Simulation summary

Calculations on LaEuVPO8 (I-4m2) with HSE06 yield a largest on-site spin moment of 5.936 μ_B.
With PBEsol, we obtain for Mn substituting for Cd in zinc-blende CdTe (F-43m) (1 in 16) a largest on-site spin moment of 4.147 μ_B.
With PBE, we obtain for neutral interstitial hydrogen (H_i) in iron (Fe) (I4/mmm, tetragonal) (supercell of 32 atoms) (remark: doubtful) a largest on-site spin moment of 1.712 μ_B.
Calculations on the Ni-Ag compound NiAg (R-3m, rhombohedral) with PBE yield a largest on-site spin moment of 0.220 μ_B.
Calculations on the (11-20) facet of gold chromium sulfide (AuCrS2) (R-3m, rhombohedral) (7.1 Å thick) with PBE yield a largest on-site spin moment of 2.958 μ_B.
Calculations on a vanadium dopant on a titanium site in tin titanium sulfide (SnTiS4) (P-3m1, trigonal) (on 1 of 4 sublattice sites) with r²SCAN+rVV10 yield a largest on-site spin moment of 1.168 μ_B.
Calculations on a nitrogen dopant on an oxygen site (N_O) (4-fold site) in ordered Sn0.5Si0.5O2 (Cmmm, orthorhombic) (on 1 of 16 sublattice sites) with PBEsol (remark: doubtful) yield a largest on-site spin moment of 0.574 μ_B.
In experiments on CrReO4 (C2/m), the ordered moment is 1.91 μB (for Cr, 2 K, neutron powder diffraction). With WC, we obtain for chromium rhenium oxide (CrReO4) (P-43m, cubic) a largest on-site spin moment of 3.724 μ_B.